Calculated properties

| formula | symmetry | case | theory | result | lab value |
|---|---|---|---|---|---|
| bismuth platinum titanium oxide (BiPtTiO6) | P-3 | - | r2SCAN+rVV10 | heat of formation -1.72 eV per atom | - |
| TiVN2 | Fd-3m | (210) surface | r2SCAN | work function φ 3.04 eV | - |
| GeRu2O7 | Pnma | - | r2SCAN+rVV10 | calculated minimum vertical gap between the valence and conduction bands 0.58 eV | - |
| niobium vanadium oxide (NbVO5) | P42/m | - | r2SCAN | crystallographic density D_x 4.27 g/cm3; E_coh 6.16 eV per atom | - |
| iron silicide (FeSi) | P21/c | - | r2SCAN | shear modulus of elasticity 141 GPa; Young's modulus 342 GPa | FeSi (P213): shear modulus 116.5 GPa (ultrasonic interferometry with synchrotron X-rays), Young's modulus 310 GPa |
| magnesium manganese nitride (Mg3Mn2N4) | Pnma | - | r2SCAN | largest atomic magnetic moment 3.13 μ_B; saturation magnetic polarisation J_s 0.00 T; min(E_non-FM) − E_FM -152 meV per magnetic atom | - |
| iron scandium tantalum sulfide (FeSc2TaS6) | P63/mcm | - | r2SCAN+rVV10 | V/N 20.5 Å3/atom | - |
| titanium tantalum oxide (TiTa2O7) | P21/c | - | r2SCAN+rVV10 | V/N 11.4 Å3/atom | - |